We ran DFT-r2SCAN on SrFeCoP2 (I-4m2) and found that its DOS within ~0.4 eV of EF is 0.429 states/eV per atom. When SnSe2 (I-42d) is calculated with DFT-PBEsol, the heat of formation is -0.26 eV/atom. Experiment gives SnSe2 (P-3m1) a formation enthalpy of -124.7 kJ/mol (298 K). When Cr2B (I4/mcm) is calculated with DFT-r2SCAN, the volume is 9.2 A^3/atom. In experiments on Cr2B (I4/mcm), the volume is 9.67 Å³/atom (diffraction). When IrSn2 (Fm-3m) is calculated with rSCAN, the volume is 21.5 A^3/atom. As measured, IrSn2 (Fm-3m) has a volume of 21.22 Å³/atom (diffraction). We ran DFT-HSE06 on MgAl2Se4 (P-42m) and found that its volume is 25.3 A^3/atom. We ran rSCAN on CsRb2Au3As2 (R-3m) (remark: doubtful: it includes the strain energy of another functional's geometry) and found that its heat of formation is -0.57 eV/atom. We ran PET-OMAD-S (machine-learned potential) on InSn (P-3m1) (periodic 4/4 multilayer) and found that its volume is 26.0 A^3/atom. We ran DFT (LDA) on Si4N4SO (Cm) and found that its calculated band-gap energy is 4.52 eV. We ran DFT-r2SCAN on ordered CaMg2Se1.5S1.5 (P2/c) (periodic 2/2 multilayer) and found that its heat of formation is -1.81 eV/atom. When LaCmBr6 (P-6) is calculated with DFT-PBEsol (remark: doubtful), the electron effective mass is 7.53 m_0. When SrLaAu4Sn4 (P4mm) (periodic 1/1 multilayer) is calculated with SCAN (remark: doubtful: it includes the strain energy of another functional's geometry), the heat of formation is -0.76 eV/atom. We ran DFT-PBEsol on ordered Zr0.5Ti0.5Nb2Cd (P-4m2) (periodic 1/1 multilayer) and found that its incompressibility is 146 GPa.